Calculated properties

Calculations on Cu2CdPb in Fm-3m with PBEsol yield a mean atomic volume of 18 Å³ per atom.
Calculations on Mn$_{5}$Ni$_{3}$O$_{12}$ in Im-3 with PBE+U yield a maximum local spin moment of 4.660 μB.
Calculations on rocksalt lutetium monosulfide in Fm-3m with PBE yield a C44 of 18.47 GPa, a polycrystalline Poisson's ratio ν (Hill average) of 0.317, an isotropic aggregate V$_{P}$ of 4.264 km s⁻¹, a transverse sound velocity v$_{t}$ of the polycrystalline aggregate of 2.208 km s⁻¹ and a θ$_{D}$ from elastic constants of 273.0 K.
With PBE, we obtain for half-Heusler TiRuSb in F-43m a calculated band gap of 0.0 eV.
With PBEsol, we obtain for a sheet of cadmium(II) iodide (CdI$_{2}$) an ionization potential of 6.2 eV.
With rev-vdW-DF2, we obtain for SnZrWSe6 in P3m1 (at 6 GPa) a calculated band gap of 0.0 eV.
With rev-vdW-DF2, we obtain for Ge2SbGaTe5 in P3m1 (at 3 GPa) a volumetric strain of -5.996 %.
Experiment gives unstrained AlSb (F-43m) a smallest direct gap of 2.3 eV (300 K). Calculations on wurtzite aluminium antimonide in P6$_{3}$mc ([1-100]–[0001] shear strain: +3%) with B3LYP yield a calculated min. direct gap of 2.172 eV.
Calculations on SnSi$_{4}$Ge$_{5}$ in I-4 (under uniaxial strain of -1.6% in the [001] direction) with LDA yield a hole conductivity effective mass (directional harmonic mean) of 0.152 m_e, a strain energy E$_{s}$ of 1.857 meV atom⁻¹ and a uniaxial tensile stress (negative in compression) of -1.700 GPa.
With PET-MAD-S 1.6 (machine-learned potential), we obtain for zinc(II) oxide (ZnO) a minimum optical phonon frequency ω$_{min}$ at the Γ point (imaginary modes negative) of 91.45 cm-1.
Calculations on Ba$_{2}$ZrSnO$_{6}$ in Fm-3m with PBEsol (remark: without LO-TO splitting) yield an ω$_{max}$(Γ) of 772 cm-1.
With r²SCAN, we obtain for CaHg$_{5}$ in P6/mmm a density of states within about 0.2 eV of the Fermi energy of 0.370 states/eV per atom.
Calculations on TaNbP$_{2}$ in Imm2 (under uniaxial strain of -1% in the [010] direction) with PBE yield a mean atomic volume of 16 Å³ per atom.
Calculations on RhCo3Ni4Al8 in P4/mmm (+2.4% uniaxial strain along [001]) with LDA yield a calculated band gap of 0.0 eV.
With Stillinger-Weber (force field), we obtain for a sheet of WSTe (remark: without LO-TO splitting) an ω$_{max}$(Γ) of 484 cm-1.
Calculations on orthorhombic nickel monosilicide in Pnma with CHGNet 0.3.0 (machine-learned potential) (remark: doubtful: it relaxed to a cell whose proportions differ from the given one's by over 8%) yield a minimum optical phonon frequency ω$_{min}$ at the Γ point (imaginary modes negative) of 87.09 cm-1.
With SevenNet-0 (machine-learned potential), we obtain for LuLaPCl in R3m a compression modulus of 59 GPa.
With TPSS, we obtain for Ba$_{2}$BiTaO$_{6}$ in Fm-3m a ΔE$_{f}$ of -2.6 eV atom⁻¹.
With r²SCAN, we obtain for VRh$_{3}$O$_{6}$ in Cmmm a maximum local spin moment of 1.810 μB.
As measured, Cs2SnCl6 (Fm-3m) has a band gap of 3.9 eV (vacancy-ordered double perovskite). With HSE06@PBE, we obtain for vacancy-ordered double perovskite cesium hexachlorostannate(IV) in Fm-3m a calculated min. direct gap of 3.993 eV.
In experiments on PbSe (Fm-3m), the volume is 28.67 Å³/atom (298 K, diffraction). Calculations on rocksalt lead(II) selenide with r²SCAN yield a mean atomic volume of 29 Å³ per atom.
Calculations on Ba$_{4}$PbZr$_{5}$O$_{15}$ in Cmmm with BLYP (remark: doubtful: it includes the strain energy of another functional's geometry) yield a ΔE$_{f}$ of -3.4 eV atom⁻¹.
Calculations on Si$_{2}$CGe in I-42d (ε$_{biax}$ = +2% in the (001) plane, all other strains zero) with GFN1-xTB (tight binding) (remark: without LO-TO splitting) yield an ω$_{max}$(Γ) of 510 cm-1.
With r²SCAN, we obtain for CsMn$_{2}$P$_{6}$O$_{18}$ in P-1 a maximum local spin moment of 4.540 μB.